HSE06 predicts that ordered Zr2Si0.5Ge0.5 in I422, No. 97 has a computed band gap of 0.00 eV. r²SCAN+SOC predicts that Pd2CuSn4 in R-3m, No. 166 (pressurized to 2 GPa) has a computed band gap of 0.00 eV. LDA predicts that Mg5ZnO6 in R32, No. 155 (+1% equibiaxial strain in (0001)) has a computed band gap of 2.66 eV. LDA gives AuInSn in F-43m a computed band gap of 0.00 eV. HSE06 gives Gd3RbNa2S6 in C2/m a computed band gap of 3.19 eV. PBEsol gives ordered Sr0.5Ca0.5Ag2S2 in C2/m, No. 12 (same cell size and shape as BaCaAg4S4) a computed band gap of 0.65 eV. HSE06 gives MgMn2NAs in Cmcm, No. 63 (remark: doubtful: a missing or small moment may come from starting with too little spin, or none) a computed band gap of 0.00 eV. HISS+SOC predicts that CsBrF6 in R-3m (+1.5% biaxial strain in the (11-20) plane) has a computed band gap of 5.66 eV. WC predicts that NaLiPdF6 in P312, No. 149 has a computed band gap of 2.20 eV. HISS predicts that WCoCu in Imm2, No. 44 has a computed band gap of 0.00 eV. GW (G0W0 from HSE06) gives Ga3BP4 in P-4m2, No. 115 (+0.75% equibiaxial strain in (001)) a computed band gap of 1.65 eV. HSE06 gives CaAg2Ge2 in I4/mmm (on the lattice of CaNi2Ge2) a computed band gap of 0.00 eV. PBEsol gives Li3PTe4 in P-43m, No. 215 a computed band gap of 0.86 eV. HSE06 predicts that Hg3PClI2 in Pm, No. 6 has a computed band gap of 1.68 eV. r2SCAN predicts that ZrAuGa in P63/mmc, No. 194 has a computed band gap of 0.00 eV. HSE06 gives LiRhF4 in Cmmm (+2.4% uniaxial strain along [010], other dimensions held) a computed band gap of 3.67 eV. PBEsol predicts that ordered Cd0.25Zn0.75Te in R3m, No. 160 (under uniaxial strain of +1.5% in the [11-20] direction) has a computed band gap of 0.82 eV. WC predicts that ilmenite-type zinc metagermanate in R-3, No. 148 has a computed band gap of 2.41 eV. DD-RSH-CAM gives RbCsHgTe in F-43m a computed band gap of 2.80 eV. LDA gives SrZrN2 in P4/nmm (on the lattice of SrTiN2) a computed band gap of 0.98 eV. When unstrained In2O3 (cubic, Ia-3) is measured, the band gap is 2.8 eV (direct). DD-r²SCANH predicts that bixbyite indium(III) oxide in Ia-3, No. 206 (+1.5% equibiaxial strain in (111)) has a computed band gap of 3.37 eV. SCAN predicts that CaPtCu4 in P-6m2, No. 187 has a computed band gap of 0.00 eV. PBEsol gives La4C4S3O in Cm, No. 8 a computed band gap of 1.85 eV. HSEsol predicts that YTaAs in I4/mmm, No. 139 (+2.25% biaxial strain parallel to (001), zero out-of-plane strain) has a computed band gap of 0.00 eV. GW (G0W0 from HSE06) gives CuCoS2 in P21/m, No. 11 a computed band gap of 1.80 eV. Measurements on unstrained Ti (P63/mmc) find a band gap of 0 eV (a metal, no gap). WC gives alpha-Ti in P63/mmc (+1.8% shear strain between [0001] and [11-20]) a computed band gap of 0.00 eV. MN15-L gives ZrWN in P31m (on the lattice of TiWN) a computed band gap of 0.00 eV. As measured, Sc2S3 (Fddd) at ambient pressure has a band gap of 2.8 eV. PBEsol predicts that scandium(III) sulfide (Sc2S3) in R-3, No. 148 (pressurized to 1 GPa) has a computed band gap of 1.27 eV. r2SCAN predicts that Mn2Ge in I4/mmm, No. 139 has a computed band gap of 0.00 eV. HSE06 gives MnMo4 in R-3m, No. 166 (remark: not the ground state) a computed band gap of 0.00 eV. PBEsol gives In3Ga2AlAs6 in C222, No. 21 (remark: doubtful: the gap is so narrow that the bands may be crossed or inverted) a computed band gap of 0.11 eV. SCAN0 gives LuSeF in P4/nmm, No. 129 (same cell size and shape as LaSeF) a computed band gap of 3.47 eV.